DFT results

PET-MAD-S 1.6 (machine-learned potential) predicts that Si5GeP8 in Pm has a softest optical mode frequency at q = 0 (negative if unstable) of -110.3 cm^-1. SevenNet-l3i5 (machine-learned potential) gives trigonal Sr2BaO3 in P-3m1 (P3m1-ordered, unlike-pair fraction 33%) a V/N of 19.0 A^3/atom. DFT (PBEsol) predicts that CdTe in P63/mmc has a bulk modulus K of 56 GPa. Experiment gives CdTe (F-43m) a bulk modulus of 42.9 GPa. SevenNet-0 (machine-learned potential) gives a nanosheet of CdCl2 (in-plane ε_xx = ε_yy = +1.6%) (remark: without LO-TO splitting) an ω_max(Γ) of 191 cm^-1. MEAM (force field) gives trigonal CuCo3 in P-3m1 (ε_biax = +1.5% in the (11-20) plane, all other strains zero) a strain energy of 6.409 meV atom⁻¹ and a mean in-plane stress (negative in compression) of 5.855 GPa. DFT (PBE) predicts that rhombohedral Ru4Ge3Si in R3 (+2% (0001) biaxial strain) has a V/N of 14.7 A^3/atom. SevenNet-l3i5+D3(BJ) (machine-learned potential) gives monoclinic NbTaO5 in C2/m (under uniaxial strain of -3.6% in the [010] direction) a V/N of 13.7 A^3/atom. r2SCAN meta-GGA gives orthorhombic GeSiO4 in Cmmm (+1.5% shear, axes [001] and [010]) (remark: without LO-TO splitting) an ω_max(Γ) of 906 cm^-1. r2SCAN meta-GGA predicts that trigonal GaSc2N3 in P3m1 (fixed In2GaN3 cell) has a second-order elastic constant C33 of 193.4 GPa, a second-order elastic constant C44 of 52.67 GPa, a Poisson's ratio from the Hill-averaged bulk and shear moduli of 0.290, a longitudinal acoustic velocity (polycrystalline average) of 7.214 km s⁻¹, a transverse wave speed c_T in a polycrystalline solid of 3.921 km s⁻¹ and a Debye temperature from elastic wave velocities of 538.1 K. DFT (PBE) predicts that cubic InS in Fm-3m has a V/N of 23.0 A^3/atom. In experiments on InS (Pnnm), the volume is 23.29 Å³/atom (diffraction). DFT (PBEsol) predicts that trigonal HfSc2MgO6 in P-3m1 has an E_f of -3.22 eV per atom. DFT (PBE) gives Cs2Pb2Cl3Br3 in P-4m2 (+2% biaxial strain in the (001) plane) an average electron effective mass of 0.27 m0. HSE06@PBE gives rhombohedral GaInPAs in R3m (+1% (0001) biaxial strain) (remark: doubtful: a single step from semilocal orbitals may not be sound here) a calculated bandgap energy of 0.47 eV. DFT (PBEsol) gives a nanosheet of CaH2O2 (in-plane ε_xx = ε_yy = -3%) a strain energy of 8.648 meV atom⁻¹ and an avg. in-plane σ_2D (tension > 0) of -2.109 N/m. MACE-MPA-0+D3(BJ) (machine-learned potential) predicts that tetragonal Al2ScYO6 in I-42m has a V/N of 9.7 A^3/atom. r²SCAN+rVV10 predicts that monoclinic PtP2SnSe6 in C2 (under uniaxial strain of +0.5% in the [001] direction) has a calculated bandgap energy of 0.71 eV. PBE+D3(BJ) predicts that rock-salt LaAs (-2.4% (001) biaxial strain) (remark: doubtful) has a density of electronic states g(E) within roughly 0.2 eV on either side of the Fermi level of 0.128 states/eV per atom. GW (G₀W₀@PBE) gives monoclinic PdZrS4 in P2/m (-1.2% (100) biaxial strain) a calculated minimum direct band gap of 1.066 eV. DFT (PBEsol) predicts that trigonal InAg in P3m1 (under uniaxial strain of -0.8% in the [0001] direction) has a V/N of 20.2 A^3/atom. DFT-LDA predicts that tetragonal Al2Ir in P4/mmm has a density of electronic states g(E) within roughly 0.2 eV on either side of the Fermi level of 0.325 states/eV per atom and a Fermi-surface average of v_F of 8.421 10⁵ m/s. PBE+U predicts that monoclinic Cr2RbCs3O5 in Cm has an E_f of -1.74 eV per atom. PET-MAD-S 1.6+D3(BJ) (machine-learned potential) predicts that Sn3S2Se4 in R3 has a bulk modulus K of 38 GPa. DFT (PBEsol) predicts that monoclinic Ni2RuCoGe4 in Pm has an avg. NN distance at the Ru site (10 neighbors) of 2.621 Å. PBE+D3(BJ) predicts that trigonal ZrHf2SSe5 in P3m1 (+0.5% (0001) biaxial strain) has a V/N of 24.0 A^3/atom. DFT (PBEsol) predicts that hexagonal InNbS2 in P-6m2 has a calculated bandgap energy of 0.00 eV. PBEsol+D3(BJ) gives tetragonal HgCdBr4 in P-4m2 a calculated bandgap energy of 1.60 eV. DFT (PBEsol) predicts that In2Al5AsSb4P2 in Cm (+1% uniaxial strain along [100], other dimensions held) has an average distance from each atom to its closest neighbor of 2.532 Å, a minimum first-shell coordination distance d_min of P of 2.406 Å and a longest P–neighbour distance in the first coordination sphere of 2.590 Å. PBE0 predicts that trigonal Cd3S2Te in P3m1 has a calculated bandgap energy of 1.50 eV. GW (G₀W₀@PBE) gives trigonal GaInN2 in P3m1 a calculated bandgap energy of 0.60 eV. In the lab, In0.5Ga0.5N (alloy, wurtzite, P63mc) shows a band gap of 1.75 eV (film, 295 K, optical absorption). DFT (PBE) predicts that a sheet of BiSbS3 (+2.4% biaxial strain in its plane) has an ionization potential of 6.29 eV. revTPSS predicts that triclinic AlGaInAs3 in P1 (remark: doubtful: it includes the strain energy of another functional's geometry) has an E_f of -0.30 eV per atom. DFT-LDA gives orthorhombic Ir5Ru3 in Amm2 (+2.4% (001) biaxial strain) (remark: doubtful: the k-mesh, or the interpolation on it, may be too coarse) a density of electronic states g(E) within roughly 0.2 eV on either side of the Fermi level of 1.050 states/eV per atom.